Calculated properties

r2SCAN gives a Ga-for-Al substitution (GaAl) (next to 8 Al and 6 Mo) in Mo4Al3 in I4/mmm (1/15 substitution) a lattice parameter along the a axis of 3.235 Å, a length of lattice vector c of 20.46 Å, an average distance from the impurity site to the 14 nearest atoms of 2.909 Å and a lattice volume change on a per-atom basis of -0.026 %. r2SCAN+D3(BJ) gives a Sb-for-Se substitution (SbSe) (site 1 of 4) in TaMoS2Se2 in P3m1 (1/12 substitution) a lattice parameter along the a axis of 3.323 Å, a length of lattice vector c of 25.28 Å, an average distance from the impurity site to the 3 nearest atoms of 2.765 Å and a lattice volume change on a per-atom basis of 0.953 %. PBEsol predicts that BaCoGe in P4/nmm has a lattice parameter along the a axis of 3.990 Å, a length of lattice vector c of 9.732 Å, a density of 5.764 g/cm³, a mean NN distance of 2.636 Å and an average distance d_avg from Ge to the 4 nearest atoms of 2.322 Å. r2SCAN+D3(BJ) predicts that a P-for-S substitution (PS) (site 1 of 2) in Hf3ZrS2Se6 in P3m1 (1/8 substitution) has a lattice parameter along the a axis of 3.732 Å, a length of lattice vector c of 24.27 Å, an average distance from the impurity site to the 3 nearest atoms of 2.547 Å and a lattice volume change on a per-atom basis of -0.856 %. r2SCAN gives a P-for-N substitution (PN) (site 1 of 4) in InAl2N2As in Cm (1/12 substitution) a lattice parameter along the a axis of 13.15 Å, a b of 3.574 Å, a length of lattice vector c of 8.567 Å, an average distance from the impurity site to the 3 nearest atoms of 2.353 Å and a lattice volume change on a per-atom basis of 3.500 %. r2SCAN predicts that a Cu-for-Cd substitution (CuCd) in Cd3Zn4Se7 in R3 (1/6 substitution) has a lattice parameter along the a axis of 10.85 Å, a length of lattice vector c of 10.10 Å, an average distance from the impurity site to the 4 nearest atoms of 2.425 Å and a lattice volume change on a per-atom basis of -2.349 %. r2SCAN predicts that an Al-for-In substitution (AlIn) (12-fold site) in Sc3Rh2In4 in P-6 (1/12 substitution) has a lattice parameter along the a axis of 7.730 Å, a length of lattice vector c of 3.436 Å, an average distance from the impurity site to the 12 nearest atoms of 3.022 Å and a lattice volume change on a per-atom basis of -1.046 %. r2SCAN predicts that Nb substituting for W in WVO4 in P-421m (12.5% Nb) has a lattice parameter along the a axis of 4.673 Å, a length of lattice vector c of 5.976 Å, an average distance from the impurity site to the 6 nearest atoms of 2.003 Å and a lattice volume change on a per-atom basis of 5.129 %. HSE06+D3 predicts that HfSHBr in R3m has a lattice parameter along the a axis of 3.496 Å, a length of lattice vector c of 20.06 Å, a density of 6.840 g/cm³, a mean NN distance of 2.319 Å and an average layer-to-layer distance of 6.687 Å. r2SCAN predicts that IrRhIn2 in Fm-3m has a lattice parameter along the a axis of 6.430 Å, a density of 13.11 g/cm³, a mean NN distance of 2.784 Å and a shortest interatomic distance d_min of 2.784 Å. r2SCAN predicts that LaAl2Ge2 in P-3m1 has a lattice parameter along the a axis of 4.271 Å and a length of lattice vector c of 7.081 Å. In the lab, it shows a = 4.297, c = 7.013 Å (diffraction). r2SCAN gives Al substituting for Ge (site 3 of 10) in Ge10Si5C in Pm (1 in 20) a lattice parameter along the a axis of 6.679 Å, a b of 3.814 Å, a length of lattice vector c of 12.78 Å, an average distance from the dopant atom to the nearest neighboring atom of 2.016 Å and a lattice volume change on a per-atom basis of 0.037 %.